First-principles data

crystal & symmetry & system & functional & remark & highest zone-center phonon [cm-1] & measured \\
\hline
infinite-layer CaCuO$_2$ & - & +0.75% strain applied along the [110] axis & DFT-LDA & without LO-TO splitting & 624 & CaCuO2 (infinite-layer, P4/mmm): highest zone-centre phonon = 573 cm⁻¹ (film, 300 K, infrared reflectivity) \\
Ga2Al2P3Sb & C2 & - & SG4 & without LO-TO splitting & 435 & - \\
Mg2GeZn2O5 & R3m & - & r²SCAN & without LO-TO splitting & 599 & - \\
MgInGa$_4$O$_8$ & F-43m & - & r²SCAN & without LO-TO splitting & 655 & - \\
K$_2$PtSe$_2$ & Immm & - & r²SCAN & without LO-TO splitting & 215 & - \\
Sc2AlSiGe & Imm2 & - & GGA-PBEsol & without LO-TO splitting & 392 & - \\
Rb$_2$CdF$_2$I$_2$ & I4/mmm & (001) biaxial strain, ε = -0.5% & r²SCAN & without LO-TO splitting & 207 & - \\
LaCaAuAg & F-43m & - & HISS & without LO-TO splitting & 172 & - \\
B$_5$P$_3$AsSb & R3m & under +5.4% shear between [1-100] and [0001] & r²SCAN & without LO-TO splitting & 804 & - \\
CsKNaAs & P-3m1 & keeping the CsKNaP lattice & r²SCAN & without LO-TO splitting & 177 & - \\
La$_2$AsSb & P4/mmm & - & DFT-LDA & without LO-TO splitting & 166 & - \\
SnGe$_5$C$_2$ & R3m & (0001) biaxial strain, ε = +1.5% & GGA-PBEsol & without LO-TO splitting & 879 & - \\
Ir$_5$Ni & P4/mmm & (110) biaxial strain, ε = +2% & HSE & without LO-TO splitting & 246 & - \\
calcium indate & Cmcm & - & r2SCAN+D3(BJ)-ATM & without LO-TO splitting & 639 & - \\
Al2S3 & C2/m & -3% biaxial strain in the (001) plane & rVV10 & without LO-TO splitting & 546 & - \\
GeSbTe$_3$ & P2$_1$/m & at 2 gigapascals & DFT-LDA & without LO-TO splitting & 189 & - \\
Ca$_4$SeS$_5$ & Cm & - & r²SCAN & without LO-TO splitting & 412 & - \\
CsRb5Au2Br4 & C2/m & -1.5% biaxial strain in the (001) plane, other dimensions held & GGA-PBEsol & without LO-TO splitting & 94 & - \\
Na$_4$Pt$_2$S$_2$TeSe & Cm & - & r²SCAN & without LO-TO splitting & 321 & - \\
CrTiSi$_3$C$_5$ & P3m1 & - & N12 & without LO-TO splitting & 829 & - \\
Cs$_2$NaInI$_4$ & P2/m & - & PET-MAD-S 1.6 (machine-learned potential) & without LO-TO splitting & 112 & - \\
HfZr$_2$S$_3$Se$_3$ & P3m1 & keeping the TiZr$_2$S$_3$Se$_3$ lattice & rVV10 & without LO-TO splitting & 323 & - \\
VRh$_7$ & Fm-3m & - & GGA-PBEsol & without LO-TO splitting & 265 & - \\
Sc$_5$AgS$_8$ & F-43m & - & r²SCAN & without LO-TO splitting & 374 & - \\